Computed values

MnP-type IrSi by LDA → lattice constant a 5.497 Å, lattice constant b 3.227 Å, lattice constant c 6.218 Å; vs expt.: a = 5.558, b = 3.211, c = 6.273 Å (diffraction, on the paper's own axes)
PdPb2 [I4/mcm] by MS2 → lattice constant a 6.872 Å, lattice constant c 5.776 Å; vs expt.: a = 6.849, c = 5.833 Å (CuAl2 type, X-ray diffraction)
phenakite (Be2SiO4) by PBE+D3 → static permittivity 6.2; vs expt.: static permittivity = 6.21 (phenakite)
defect chalcopyrite In2HgTe4 [I-4, tetragonal] by BEEF-vdW → calculated least direct gap 0.50 eV; vs expt.: band gap = 0.86 eV (defect chalcopyrite (uncertain), 298 K)